Calculated properties

hexagonal VNbC2 in P-6m2 (with the lattice vectors of TaNbC2) was studied in DFT-PBE, where its density of states N(E) averaged over approximately E_F ± 0.2 eV equals 0.680 states/eV per atom and its avg. Fermi velocity v_F equals 3.789 10⁵ m/s.
Within DFT (LDA), tetragonal nickel disilicide in I4/mmm is found to have a density of states N(E) averaged over approximately E_F ± 0.2 eV of 0.498 states/eV per atom, an avg. Fermi velocity v_F of 6.506 10⁵ m/s and an energy difference ΔE with respect to the fluorite structure of 408.2 meV per atom.
Within SevenNet-0 (machine-learned potential), cubic ScTiCo4 in F-43m is found to have a lowest q = 0 optical phonon frequency ν_opt (minus sign if imaginary) of 106.1 cm^-1.
orthorhombic RuCo2NiSi8 in Cmmm ((001)-plane biaxial strain: -2%) was studied in DFT-PBEsol, where its density of states N(E) averaged over approximately E_F ± 0.4 eV equals 0.315 states/eV per atom, its strain energy equals 9.716 meV per atom and its average in-plane stress (σ_xx + σ_yy)/2 (tensile > 0) equals -6.061 GPa.
In experiments on LaAl4 (I4/mmm), the density is 4.08 g/cm³ (tetragonal, X-ray density) and a = 4.48 Å (D1_3). tetragonal LaAl4 in I4/mmm was studied in DFT-PBEsol, where its theoretical density equals 3.948 g/cm^3, its mean nearest-neighbour distance equals 2.734 Å, its lattice parameter along the a axis equals 4.295 Å, its c equals 11.26 Å and its mean bond length between the La site and its 16 nearest neighbours equals 3.416 Å.
hexagonal AgIn in P-6m2 was studied in DFT-PBEsol, where its mean atomic volume equals 20 A^3/atom.
Within TPSS, tetragonal GeScGaSe4 in I-4m2 (with the lattice vectors of GeScSbSe4) is found to have a calculated band gap E_g of 0.0 eV.
InSbPAs in Pmm2 (-1.5% biaxial strain in the (010) plane) was studied in DFT-PBEsol (remark: doubtful), where its avg. Fermi velocity v_F equals 6.748 10⁵ m/s.
Experiment gives unstrained HfO2 (monoclinic, P21/c) a band gap of 5.31 eV (powder, 300 K, diffuse reflectance). trigonal hafnium(IV) oxide in P-3m1 (applied [11-20]–[0001] shear of +1.8%) was studied in GW (G0W0 from PBE), where its calculated band gap E_g equals 6.4 eV.
monoclinic Ta3NbN4O4 in Cm was studied in vdW-DF-C09, where its calculated band gap E_g equals 2.0 eV.
B1 indium mononitride (with the lattice vectors of ZrN) was studied in DFT-PBE, where its mean nearest-neighbour distance equals 2.298 Å and its mean bond length between the In site and its 6 nearest neighbours equals 2.298 Å.
In2GaAlO6 in Cm (+6.75% shear strain between [001] and [010]) was studied in DFT-PBEsol (remark: doubtful), where its orientationally averaged effective hole mass (harmonic average) equals 1.892 m₀.
rhombohedral MnZnTe2 in R-3m (uniaxial strain ε = +1.6% along [0001]) was studied in CHGNet 0.3.0 (machine-learned potential), where its mean atomic volume equals 25 A^3/atom.
A sheet of In2Ga4Se3S3 (+6% uniaxial strain along a shortest lattice vector, other dimensions held) was studied in DFT-PBE, where its calculated band gap E_g equals 1.4 eV.
Within CHGNet 0.3.0 (machine-learned potential), tetrataenite (NiFe) (+1% biaxial (001) strain at constant perpendicular cell length) is found to have a strain energy of 1.184 meV per atom and an average in-plane stress (σ_xx + σ_yy)/2 (tensile > 0) of 1.669 GPa.
Within revTPSS, trigonal Cd2SSe in P3m1 (+3% uniaxial deformation along [0001], cell otherwise fixed) is found to have a calculated E_g^dir of 0.788 eV.
monoclinic TiPtTe4 in P2/m was studied in PBE+D3(BJ), where its formation energy equals -0.4 eV atom⁻¹.
Within vdW-DF2, layered lithium cobalt dioxide in R-3m ((0001)-plane biaxial strain: +2%) is found to have a strain energy of 7.876 meV per atom and an average in-plane stress (σ_xx + σ_yy)/2 (tensile > 0) of 6.853 GPa.
cubic perovskite SrNbO3 in Pm-3m ((110)-plane biaxial strain: -0.75%) was studied in SevenNet-l3i5 (machine-learned potential), where its strain energy equals 1.276 meV per atom and its average in-plane stress (σ_xx + σ_yy)/2 (tensile > 0) equals -2.006 GPa.
Within RPBE, orthorhombic HfWO5 in Pmn2_1 (-1.5% uniaxial deformation along [100], cell otherwise fixed) is found to have a strain energy of 3.120 meV per atom and an axial stress under uniaxial loading (tensile positive) of -4.628 GPa.
orthorhombic Be3ZnO4 in Amm2 (applied [001]–[010] shear of +3.6%) was studied in DFT-HSE06, where its calculated band gap E_g equals 5.5 eV.
Within MACE-MPA-0 (machine-learned potential), tetragonal Hf2PtZn in P4mm is found to have an elastic stiffness c44 of 66.22 GPa, a Hill-averaged Poisson ratio of 0.335, an aggregate compressional wave velocity V_P of 3.824 km/s, a polycrystalline transverse sound velocity of 1.904 km/s and a Debye characteristic temperature from elastic data of 242.1 K.
Within DFT-PBEsol, trigonal Cd2ZnSeTe2 in P3m1 ((10-10)-plane biaxial strain: -1.6%) is found to have a strain energy of 3.789 meV per atom and an average in-plane stress (σ_xx + σ_yy)/2 (tensile > 0) of -1.175 GPa.
In experiments on PbNb0.5Fe0.5O3 (alloy, rhombohedral perovskite, R3m), the density is 8.47 g/cm³ (ceramic, 298 K, X-ray density, X-ray diffraction). Within DFT-PBEsol, tetragonal Pb2FeNbO6 in P4/mmm is found to have a theoretical density of 8.852 g/cm^3, a mean nearest-neighbour distance of 2.105 Å, a lattice parameter along the a axis of 3.953 Å, a c of 7.912 Å and a mean bond length between the Pb site and its 12 nearest neighbours of 2.804 Å.
monoclinic SnCdO2 in Pm was studied in DFT-PBE, where its theoretical density equals 6.117 g/cm^3, its mean nearest-neighbour distance equals 2.155 Å, its lattice parameter along the a axis equals 5.175 Å, its lattice parameter b equals 3.554 Å, its c equals 11.65 Å and its angle β between the conventional lattice vectors a and c equals 91.56 °.
Within PBE+D3(BJ), trigonal W3MoS2Se6 in P3m1 (remark: doubtful) is found to have an average electron effective mass of 0.72 m₀.
Within revPBE, trigonal Au3PdSn4 in P-3m1 is found to have a K_0 of 69 GPa.
Within DFT-HSE06, trigonal ScInAl2O6 in P-3m1 (P = 6 GPa) is found to have a calculated band gap E_g of 4.8 eV.
monoclinic Ag2H2OSe in Pm was studied in DFT (LDA) (remark: doubtful: it relaxed to a cell whose proportions differ from the given one's by over 8%), where its calculated band gap E_g equals 0.0 eV.
Within PET-OMAD-S (machine-learned potential), rhombohedral PbHgSeTe in R3m is found to have a lowest q = 0 optical phonon frequency ν_opt (minus sign if imaginary) of 16.37 cm^-1.
Experimentally, SrO (Fm-3m) has a volume of 17.01 Å³/atom (diffraction). rock-salt strontium monoxide in Fm-3m was studied in DFT-r2SCAN, where its mean atomic volume equals 17 A^3/atom.
monoclinic Ti2MoFe in P2/m (uniaxial strain ε = +2% along [001]) was studied in MACE-MPA-0 (machine-learned potential), where its mean atomic volume equals 15 A^3/atom.